DFT-PBE predicts that Nb2CN (space group C2/m) (-3% biaxial strain in the (001) plane) has a cell volume per atom of 10.6 Å^3/atom. MACE-MPA-0 (machine-learned potential) gives In2Ga3AlAs6 (space group Cm) (+0.5% biaxial strain in the (001) plane) a cell volume per atom of 25.8 Å^3/atom. PBE+U gives Sr2VP2O9 (space group Cc) a cell volume per atom of 12.5 Å^3/atom. optB88-vdW gives half-Heusler HfNiSn (space group F-43m) (-4.5% uniaxial strain along [111]) a cell volume per atom of 18.9 Å^3/atom. Experiment gives unstrained HfNiSn (F-43m) a volume of 18.77 Å³/atom (diffraction). DFT-PBE gives GaBP2 (space group P-4m2) (Pmm2 order with 33% unlike pairs) a cell volume per atom of 15.9 Å^3/atom. DFT-r2SCAN gives Sc3AlGaN5 (space group Imm2) (+1.5% biaxial strain in the (010) plane) a cell volume per atom of 10.6 Å^3/atom. GFN1-xTB (tight binding) gives Si8Ge7C (space group F-43m) (+1% biaxial strain in the (001) plane) a cell volume per atom of 21.5 Å^3/atom. MACE-MPA-0 (machine-learned potential) predicts that GeSc2Te4 (space group I-4m2) has a cell volume per atom of 29.6 Å^3/atom.